PBE run on monoclinic FeCo4(1 0 0) surface (C2/m, monoclinic), thickness t = 10.7 Å finished: calculated electronic band gap = 0.0 eV
HSE06@PBE run on LiO4Cl (Cmcm) finished: calculated electronic band gap = 8.0 eV
r2SCAN run on monoclinic Nb2Mo3(1 1 0) surface (C2/m, monoclinic), thickness t = 12.7 Å finished: calculated electronic band gap = 0.0 eV
revPBE run on rock-salt TaC (Fm-3m), (001) surface, 6.7 Å film finished: calculated electronic band gap = 0.0 eV
PBE0@PBE run on monoclinic AlInGa2Zn2O8 (Pm, monoclinic) finished: calculated electronic band gap = 4.3 eV
AM05 run on rhombohedral cadmium metastannate (CdSnO3) (R32, rhombohedral) finished: calculated electronic band gap = 0.3 eV; vs observed: CdSnO3 (Pnma): optical gap = 3.0 eV (at an unstated temperature)
LDA run on orthorhombic InGa2PAs2 (Imm2, orthorhombic) (remark: doubtful: the gap is so narrow that the bands may be crossed or inverted) finished: calculated electronic band gap = 0.1 eV
revPBE+D3 run on alpha-tin monoxide (P4/nmm, tetragonal), two-dimensional structure, 3-layer stack finished: calculated electronic band gap = 0.4 eV; vs observed: SnO (P4/nmm): optical gap = 4.2 eV (nanostructure, 1 layer, electron energy-loss onset)
PBEsol run on TaNbW2Si8 (Cmm2), (010) surface, 4.0 Å film finished: calculated electronic band gap = 0.0 eV
HSE06 run on rock-salt SnSe (Fm-3m), (110) surface, 12.6 Å film finished: calculated electronic band gap = 1.0 eV; vs observed: bulk SnSe (phase not stated): band gap = 0.9 eV (indirect, bulk)
optB86b-vdW run on PbCdTe2 (R-3m), (11-20) surface, 6.6 Å film (remark: doubtful: the gap is so narrow that the bands may be crossed or inverted) finished: calculated electronic band gap = 0.1 eV
PBEsol run on orthorhombic Rh2SiGe(0 1 0) surface (Pmc21, orthorhombic), thickness t = 6.4 Å finished: calculated electronic band gap = 0.0 eV
AM05 run on rhombohedral NaLiVBiO6 (R3, rhombohedral) finished: calculated electronic band gap = 1.3 eV
LAK run on Mg3P2 (P-3m1), (10-11) surface, 12.5 Å film finished: calculated electronic band gap = 2.0 eV; vs observed: bulk Mg3P2 (Ia-3): band gap = 1.6 eV (approximate value)
PBE0@PBE run on monoclinic Na4SnO3 (Cc, monoclinic) finished: calculated electronic band gap = 3.4 eV
vdW-DF-C09 run on monoclinic ZrMo3Se3Te5 (Pm, monoclinic), two-dimensional structure, 1 layer thick finished: calculated electronic band gap = 0.0 eV